According to r²SCAN, Sb2O3 (space group P63mc) (at 8 GPa) has a V/N of 12.9 A^3/atom. In experiments on Sb2O3 (Fd-3m) at ambient pressure, the volume is 17.10 Å³/atom (diffraction). At the r²SCAN level, Pd2AuTe6 (space group No. 162) ((0001) in-plane biaxial strain of -1.2%) shows a V/N of 25.1 A^3/atom.